Crystal	Method	Calculated band gap E$_g$ [eV]	expt.
orthorhombic WP$_2$	HSE	0.00	band gap = 0 eV (a metal, no gap)